r2SCAN gives a (10-10)-oriented surface of trigonal ZrV2N3 [P-3m1] (7.8 Å film) a density of states N(E) averaged over approximately EF ± 0.2 eV of 0.497 states/eV per atom.

EAM (force field) predicts that a neutral Al vacancy in hcp Al [P63/mmc] (72-atom cell, from the pure elements) has a formation energy of 0.77 eV. In the lab, Al (fcc, Fm-3m) shows a vacancy formation energy of 0.67 eV (weighted average of published experiments).

r2SCAN gives ferroelectric LiTaO3 [R3c] a formation enthalpy of -2.95 eV per atom. Experimentally, it has a formation enthalpy of -1416 kJ/mol (rhombohedral, powder, 298 K, oxide melt solution calorimetry with thermochemical cycle).

PBEsol predicts that a (010)-oriented surface of löllingite (iron diarsenide) (9.0 Å film) (remark: doubtful: it includes the strain energy of another functional's geometry) has a γ_surf of 1.64 J m-2.

PBE+D4 gives cubic antiperovskite Ba3NBi a formation enthalpy of -0.80 eV per atom.

MACE-MPA-0 (machine-learned potential) gives tetragonal MnFeNi2 [I-4m2] (remark: not the ground state) an average volume per atom of 11.6 A^3/atom.

PBE predicts that neutral Li at an interstitial site (Li_i) in tetragonal BaPt2S3 [P41212] (24-atom cell, from the pure elements) has a formation energy of -0.03 eV.

PBEsol gives Ge substituting for Si (Ge_Si) in D88 pentatitanium trisilicide (8.33% Ge) a density of states N(E) averaged over approximately EF ± 0.4 eV of 0.690 states/eV per atom.